First-principles data

SCAN run on filled skutterudite LaOs4P12 (Im-3) finished: calculated bandgap = 0.0 eV [observed: band gap = 0 eV (a metal, no gap)]
PET-OMat-S (machine-learned potential) run on ordered Hg0.5Zn0.5S (P3m1, #156) finished: compression modulus = 57 GPa